First-principles data

We ran r2SCAN on WSeBr [F-43m, #216] and found that its ΔH_f is -0.52 eV/atom.
We ran PBE on a (0001)-oriented surface of Y5CuPb3 [P63/mcm, #193] and found that its E_surf is 0.98 J/m2.
We ran our DFT code (LDA) on H dissolved in W with a vacancy fraction of 10 ppm at T = 480 °C and found that its E_m is 0.152 eV, its trap binding energy E_b is 1.24 eV, its log10 of the effective diffusion coefficient in m² s⁻¹ is -11.84 and its log₁₀ of the apparent Sieverts' constant K_S in mol/(m³·√Pa) is -1.15.
We ran VASP (PBEsol with hybrid band edges) on beryllium-doped BAs with a dopant concentration of 10^18.85 cm⁻³, annealed at 700 °C after growth at 900 °C, an anion share of 0.5 and a hydrogen partial pressure of 10^−1 bar and found that its decimal logarithm of the hole number density per cubic centimetre is 18.85 and its chemical-potential supersaturation is -0.175 eV.
When WS2 with 10^20.7 niobium dopant atoms per cubic centimetre, synthesized at 1100 °C with the anion share set to 0.55 is calculated with our DFT code (r2SCAN), the decimal logarithm of the hole number density per cubic centimetre is 20.70, the acceptor ionisation energy is 0.110 eV, the log₁₀(solubility/cm⁻³) is 20.73 and the chemical-potential supersaturation is -0.0198 eV.
When Si: the Si(001) surface with 1 Ge, 1 O, 1 Si and 3 H added, structure 38c8ba is calculated with our DFT code (PBEsol), the relative energy (starting structure = 0) is -3.40 eV.
We ran r2SCAN on double perovskite Cs2KInF6 and found that its mean atomic volume is 19.9 A^3/atom.
We ran PBE on Pt2Cu [I4/mmm, #139] and found that its crystallographic density D_x is 17.37 g/cc, its ΔE vs. competing phases is 30 meV per atom, its crystal binding energy relative to isolated atoms is 4.96 eV/atom and its density of states at the Fermi energy is 1.33 per eV per atom.
We ran r2SCAN+rVV10 on K2NiF4 [I4/mmm, #139] and found that its magnetic moment is 0.00 μ_B/atom.
When SiC: 4H-SiC with 2 C, 1 F and 1 N added, in charge state +1, structure 95289f is calculated with our DFT code (PBEsol), the relative energy (starting structure = 0) is -0.78 eV.
We ran HSE06 on rhombohedral LaGaO3 and found that its computed E_g is 5.47 eV. When LaGaO3 (Pnma) is measured, the band gap is 4.4 eV.
When ordered Ba0.5Sr0.5Te [R-3m, #166] is calculated with r2SCAN+rVV10, the crystallographic density D_x is 4.98 g/cc, the ΔE vs. competing phases is 7 meV per atom and the crystal binding energy relative to isolated atoms is 4.36 eV/atom.
We ran PBE on Co3BeSi2 [P-3m1] and found that its mean atomic volume is 10.1 A^3/atom.
When LiInSiO4 olivine is calculated with r2SCAN, the crystallographic density D_x is 4.60 g/cc, the ΔE vs. competing phases is -10 meV per atom and the crystal binding energy relative to isolated atoms is 5.36 eV/atom.
When a (010)-oriented surface of LiBa2LuSi2 [Pmc21, #26] is calculated with r2SCAN+rVV10, the ionisation energy is 2.11 eV.
We ran r2SCAN+rVV10 on the (201) surface of ThNH [Pnma] and found that its ionisation energy is 4.53 eV.
We ran HSE06 on tetragonal BiOBr [P4/nmm, #129] and found that its computed smallest valence-to-conduction band separation at the same k-point is 3.30 eV. Experiment gives it a smallest direct gap of 3.0 eV (293 K, optical absorption).
We ran r2SCAN+rVV10 on a (0001)-oriented surface of ThCu2P2 [P-3m1, #164] and found that its ionisation energy is 4.54 eV.
When ordered CaTe0.5Se0.5 [P4/mmm, #123] is calculated with r2SCAN+rVV10, the crystallographic density D_x is 4.11 g/cc and the crystal binding energy relative to isolated atoms is 4.51 eV/atom.
We ran PBEsol on ScNi3Os3P4 [P-6, #174] and found that its ΔH_f is -0.63 eV/atom.
When a (001)-oriented surface of HfCu2 [I4/mmm, #139] is calculated with RPBE, the RPBE activation energy for NH3 dissociation from the gas phase is 0.90 eV, the RPBE activation energy for NH3* dissociation is 1.16 eV, the RPBE transition-state energy for NH3 dissociation is 0.90 eV, the RPBE E_ads(NH3, molecular) is -0.26 eV and the RPBE dissociative adsorption energy of NH3 (adjacent fragments) is -0.77 eV.
When ThPBr [R-3m] is calculated with r2SCAN+D4, the magnetic moment is 0.00 μ_B/atom.
When Ba2Ag10S7 [P1, #1] is calculated with r2SCAN, the ΔH_f is -0.60 eV/atom.
When SiO2: α-quartz with 1 N and 1 O added, structure 872c06 is calculated with our DFT code (PBEsol), the relative energy (starting structure = 0) is -0.74 eV.
When a neutral Cu vacancy in Ti2CuAl5 [P4/mmm, #123] is calculated with r2SCAN, the total magnetic moment difference (cell with one vacancy minus perfect cell) is 0.00 Bohr magnetons.
We ran r2SCAN+rVV10 on Ag2ZrI6 [R-3, #148] and found that its magnetic moment is 0.00 μ_B/atom.
When Na3YSc2O6 [C2/m, #12] is calculated with r2SCAN, the magnetic moment is 0.00 μ_B/atom.
When LiBiZrF8 [I-4, #82] is calculated with r2SCAN, the hole self-trapping energy is 1.42 eV and the energy of the self-trapped hole level above the valence band maximum is 3.09 eV.
We ran r2SCAN+rVV10 on Hf2Ag [I4/mmm, #139] and found that its ΔH_f is -0.11 eV/atom.
When silver-doped ZnO with a dopant concentration of 10^15 cm⁻³, annealed at 500 °C after growth at 500 °C, an anion share of 1 and a hydrogen partial pressure of 10^−1 bar is calculated with HSE (33% exact exchange) with charged-cell correction (remark: hydrogen from H2 or its compound with the anion, whichever gives it the lower chemical potential), the acceptor ionisation energy is 1.46 eV.
We ran r2SCAN+rVV10 on CsS2 [P1] and found that its magnetic moment is 0.00 μ_B/atom.
We ran PBE on the (111) surface of C15 NaPt2 [Fd-3m] and found that its work function is 3.45 eV.